1. Al$_5$Sb$_3$Te$_3$ [Pmm2, #25], neutral Te monovacancy, Te-rich conditions: r²SCAN+rVV10 defect formation energy 2.27 eV
2. K$_4$Zr$_5$O$_{12}$ [P$\bar{3}$m1, #164]: r2SCAN depth of the self-trapped electron's level 1.18 eV, electron self-trapping energy 0.40 eV, depth of the level of an electron self-trapped on Zr 1.18 eV
3. Sc$_4$AgAlSi$_4$ [P4/m, #83]: r2SCAN density 4.03 g/cm³, energy above competing phases 9 meV/atom, cohesive energy 4.84 eV/atom, states at Fermi level 0.29 per eV per atom
4. Li3Pb [Fm-3m]: r²SCAN+rVV10 net moment 0.00 μB per atom
5. magnesium orthogermanate [Pnma, #62], neutral Mg monovacancy: r2SCAN change of the net moment by a vacancy 2 μB
6. SiSe2 [P21/c], Sn on Se's site: r²SCAN+rVV10, against HSE06's band edges defect's donor level, below the conduction-band bottom 2.32 eV, defect's acceptor level, above the valence-band top 2.40 eV, defect's deepest level, from the nearer band edge 0.92 eV, peak of the defect's emission 1.91 eV, defect's classical barrier to capture 2.18 eV
7. low-temperature LaIr$_2$Si$_2$: PBEsol energy of formation -1.07 eV per atom
8. KInSe$_2$ [I4/mcm, #140]: HSE06 calculated band gap 2.67 eV [experiment: KInSe2 (C2/c): optical gap 2.71 eV (at an unstated temperature, from a Tauc plot of absorption, on a film)]